Computed values

ordered In<sub>0.25</sub>Ga<sub>0.75</sub>As<sub>0.75</sub>Sb<sub>0.25</sub> (#38); PBEsol (remark: doubtful); Debye temperature (elastic) 277.6 K
ordered Ge<sub>1.5</sub>Si<sub>1.5</sub>N<sub>4</sub> (#5); SevenNet-l3i5 (machine-learned potential); Debye temperature (elastic) 764.1 K
ordered CdS<sub>0.5</sub>Se<sub>0.25</sub>Te<sub>0.25</sub> (#6); PBE+D3(BJ); Debye temperature (elastic) 175.4 K
NbB<sub>2</sub> (#191), cell parameters taken from VB<sub>2</sub>; PBEsol; Debye temperature (elastic) 1105 K
Zn2SeTe (P3m1); LDA; Debye temperature (elastic) 251.5 K
In<sub>2</sub>GaAl<sub>3</sub>As<sub>6</sub> (#156); PBE; Debye temperature (elastic) 304.3 K
Ga5InP4As2 (Cm); GFN1-xTB (tight binding); Debye temperature (elastic) 327.6 K
W (Im-3m); LAK; Debye temperature (elastic) 371.2 K [experimental value: Debye temperature 400 K (low-temperature value)]
SiGe5 (P21); PET-MAD-S 1.6 (machine-learned potential); Debye temperature (elastic) 351.3 K
ordered Ge<sub>0.25</sub>Si<sub>0.75</sub> (#156); PBEsol; Debye temperature (elastic) 518.5 K
Ga<sub>3</sub>Al<sub>3</sub>PAs<sub>5</sub> (#156), cell parameters taken from In<sub>3</sub>Al<sub>3</sub>PAs<sub>5</sub>; LDA; Debye temperature (elastic) 358.4 K
ZnSiN2 (P3m1); PBE; Debye temperature (elastic) 661.7 K
Co (#225); PBEsol; Debye temperature (elastic) 542.6 K [experimental value: Debye temperature 410 K (cubic)]
InBi (#59); r2SCAN; Debye temperature (elastic) 139.9 K [experimental value: InBi (P4/nmm): Debye temperature 120 K (single crystal, calorimetric, adiabatic heat-pulse calorimetry)]
Ga<sub>2</sub>AlNAs<sub>2</sub> (#44); PET-OMat-S (machine-learned potential); Debye temperature (elastic) 397.1 K
omeiite (OsAs<sub>2</sub>); PBEsol; Debye temperature (elastic) 434.6 K
In<sub>2</sub>AlBSb<sub>4</sub> (#8); PET-OMAD-S (machine-learned potential); Debye temperature (elastic) 225.1 K
CoPtAl<sub>2</sub> (#225), cell parameters taken from CoNiAl<sub>2</sub>; PBE; Debye temperature (elastic) 453.7 K
TaIrCo2 (P4/mmm); PBEsol; Debye temperature (elastic) 456.9 K
Ag (#225); PBEsol; Debye temperature (elastic) 235.7 K [experimental value: Debye temperature 215 K (fcc)]
ordered Mg<sub>0.4</sub>Zn<sub>0.6</sub>Se (#160); AM05; Debye temperature (elastic) 248.5 K
2H-Si<sub>0.5</sub>Ge<sub>0.5</sub>; PBE; Debye temperature (elastic) 449.7 K
wurtzite ZnO (P63mc); PBE; Debye temperature (elastic) 394.0 K [experimental value: Debye temperature 440 K (calorimetric, adiabatic calorimetry below 20 K)]
ordered Sc<sub>0.75</sub>Ga<sub>0.25</sub>N (#47); r2SCAN+rVV10; Debye temperature (elastic) 813.8 K
AgTlS (#62); PBEsol; Debye temperature (elastic) 146.3 K
Cd2HfSnO6 (R3); PBE; Debye temperature (elastic) 429.0 K
Al7P4As2Sb (Cm); GFN1-xTB (tight binding); Debye temperature (elastic) 377.4 K
InP (#187); GFN1-xTB (tight binding); Debye temperature (elastic) 301.2 K [experimental value: InP (F-43m): Debye temperature 420 K]
Sc<sub>2</sub>GeSiO<sub>7</sub> (#8); PBEsol; Debye temperature (elastic) 570.9 K
double hexagonal close-packed La, P63/mmc before relaxation; PBEsol; Debye temperature (elastic) 171.7 K [experimental value: Debye temperature 135 K (double hcp (α), 298 K)]
zinc-blende CdTe; PBE; Debye temperature (elastic) 156.4 K [experimental value: Debye temperature 158 K (from elastic constants, from measured elastic constants)]
CdZnSnO<sub>4</sub> (#51); PBE; Debye temperature (elastic) 385.3 K